Within DFT (r2SCAN), a ZnGa5ZrN7(001) slab in P21, No. 4 is found to have a ΔE_ads of undissociated CH4 at the r²SCAN level of -0.14 eV. Within r2SCAN+rVV10, ZrIr2SnSb2 in P-4m2, No. 115 is found to have a formation energy of -0.6 eV per atom. orthorhombic-I ZrO2 in Pbca was studied in DFT (r2SCAN), where its cell volume per atom equals 11 A^3/atom. Measurements on ZrO2 (P21/c) find a volume of 11.73 Å³/atom (298 K, diffraction). Within r2SCAN+rVV10, BaLa2O2N in P-3m1, No. 164 is found to have a magnetic moment per atom of 0.0 μB/atom. Within DFT (r2SCAN), the (101) facet of KBiO(SO4) in I-4, No. 82 is found to have a surface formation energy of 0.1 J m⁻². Within DFT (r2SCAN), BaLa2Si28N40 in P1 is found to have a formation energy of -1.3 eV per atom. Se2S7 in P31 was studied in r2SCAN+rVV10, where its formation energy equals 0.0 eV per atom. Within DFT (r2SCAN), Zr7WB16 in P6/mmm, No. 191 is found to have a cell volume per atom of 10 A^3/atom. Bi8S3 in R-3m, No. 166 was studied in r2SCAN+rVV10, where its formation energy equals -0.2 eV per atom. Within r2SCAN+rVV10, Ca2SbI in R-3m is found to have a G of 18 GPa and a Young's modulus (Y) of 44 GPa. NaReN2 in P-6m2 was studied in DFT (r2SCAN), where its magnetic moment per atom equals 0.0 μB/atom. Within r2SCAN+U, NiSn2F6 in Pa-3, No. 205 is found to have a K0 of 13 GPa. Within r2SCAN+rVV10, CsTh2As2P in P-3m1, No. 164 (elements: metals) is found to have a lowest E_f (antisite pair) of 4.47 eV. ReC12As3N12F32 in P1, No. 1 was studied in DFT (r2SCAN), where its calculated band gap Eg equals 0.8 eV. a NiZnAs(221) slab in P-43m, No. 215 (NSP calculation) was studied in DFT (r2SCAN), where its surface formation energy equals 1.0 J m⁻². Within G0W0 with spin-orbit coupling, Li2ZnSiS4 in Pc, No. 7 is found to have a calculated band gap Eg of 5.5 eV. As measured, Li2ZnSiS4 (orthorhombic) has a band gap of 3.9 eV. Within DFT (r2SCAN), GdZr6TaO16 in P1, No. 1 is found to have a formation energy of -3.6 eV per atom. K8Sr8Sn8HCl38F in P1, No. 1 was studied in r2SCAN+rVV10, where its formation energy equals -2.1 eV per atom. TiSn6O8 in F-43m, No. 216 was studied in r2SCAN+rVV10, where its G equals 18 GPa and its Young's modulus (Y) equals 46 GPa. Within DFT (r2SCAN), Pd2ZnSi in P21 is found to have a formation energy of -0.5 eV per atom. a MgAuGa(112) slab in Pnma, No. 62 was studied in DFT (r2SCAN), where its electron work function equals 4.1 eV. Co3Pd in P4/nmm, No. 129 was studied in DFT (r2SCAN), where its largest atom-resolved magnetic moment equals 2.10 μB, its spontaneous magnetization equals 1.45 T, its abs(P(EF)) equals 63 % and its energetic preference for ferromagnetism over the lowest-lying alternative ordering equals 6 meV per magnetic atom. Within r2SCAN+U, a Be2NiMnAl2O8(010) slab in P21/m, No. 11 (remark: may be polar) is found to have a surface formation energy of 2.2 J m⁻². Within DFT (r2SCAN), CsBa7Zr8O24 in Pm-3m, No. 221 is found to have a formation energy of -3.5 eV per atom. a Ti5C4N(310) slab in I4/m, No. 87 was studied in DFT (r2SCAN), where its electron work function equals 4.0 eV. Within r2SCAN+U, the (010) facet of copper(II) titanate (CuTiO3) in Imm2, No. 44 (remark: perhaps lowered by a distortion) is found to have a surface formation energy of 1.0 J m⁻². Within DFT (r2SCAN), Mg3BeTe4 in Pmn21, No. 31 is found to have a formation energy of -0.9 eV per atom. Within r2SCANh, Y3Ta9O26F in P21/m, No. 11 is found to have a formation energy of -3.3 eV per atom. Zr4SnB2N2 in P63mc, No. 186 was studied in DFT-PBEsol, where its mass density equals 7.33 g/cm^3, its decomposition energy ΔEd (compound minus competing phases) equals 10 meV per atom and its Fermi-level density of states equals 0.23 per eV per atom. Within DFT (r2SCAN), Mn3As4 in C2/m is found to have a mass density of 6.09 g/cm^3, a decomposition energy ΔEd (compound minus competing phases) of 66 meV per atom, an energy of cohesion of 3.34 eV per atom and a Fermi-level density of states of 0.28 per eV per atom. Within r2SCAN+U, Y7TiW7SiO32 in P1, No. 1 (remark: the magnetic order is undecided) is found to have a largest atom-resolved magnetic moment of 0.44 μB, a spontaneous magnetization of 0.06 T and an energetic preference for ferromagnetism over the lowest-lying alternative ordering of -0.8 meV per magnetic atom. Zr5Sn3 in P63/mcm was studied in DFT (r2SCAN), where its average energy of a set of vacancies equals 2.28 eV.